crystal & space group & system & method & remark & result & measured \\
\hline
GaAlN$_2$ & Pmn2$_1$, orthorhombic & +2.4% uniaxial deformation along [100] & PBE & - & mean electron mass 0.24 m_e & - \\
RhCoPt2 & C2/m & - & PBE & - & density of states within about 0.2 eV of the Fermi level 1.394 states/eV per atom; mean Fermi velocity 3.040 10⁵ m/s; spin polarisation near the Fermi level -16.17 %; largest spin moment on one atom 1.957 μB & - \\
Sr$_2$Zr$_2$Se$_3$Te$_3$ & Amm2, orthorhombic & - & MACE-MPA-0 (machine-learned potential) & doubtful: it includes the strain energy of another functional's geometry & energy of formation -1.27 eV/atom & - \\
InN & F-43m & - & PET-OMAD-S (machine-learned potential) & - & volume 15.5 Å³/atom & InN (P63mc): volume 15.39 Å³/atom (diffraction) \\
fluorite-type PtAl2 & Fm-3m & - & PBEsol & - & density of states within about 0.2 eV of the Fermi level 0.394 states/eV per atom; mean Fermi velocity 9.909 10⁵ m/s; shear modulus (Hill average) 43.85 GPa; Young's modulus (Hill average) 118.9 GPa; elastic constant C11 187.5 GPa; elastic constant C12 112.1 GPa & - \\
defect chalcopyrite cadmium indium telluride & - & +1.6% uniaxial deformation along [001] & PBEsol & - & volume 34.6 Å³/atom & unstrained CdIn2Te4 (I-4): volume 34.10 Å³/atom (diffraction) \\
GePb7 & P-43m & - & r2SCAN & - & density of states within about 0.2 eV of the Fermi level 0.246 states/eV per atom & - \\
VCo2NiSi2 & Pmc21 & - & PBE & - & density of states within about 0.4 eV of the Fermi level 0.910 states/eV per atom; spin polarisation near the Fermi level 15.73 %; largest spin moment on one atom 0.897 μB & - \\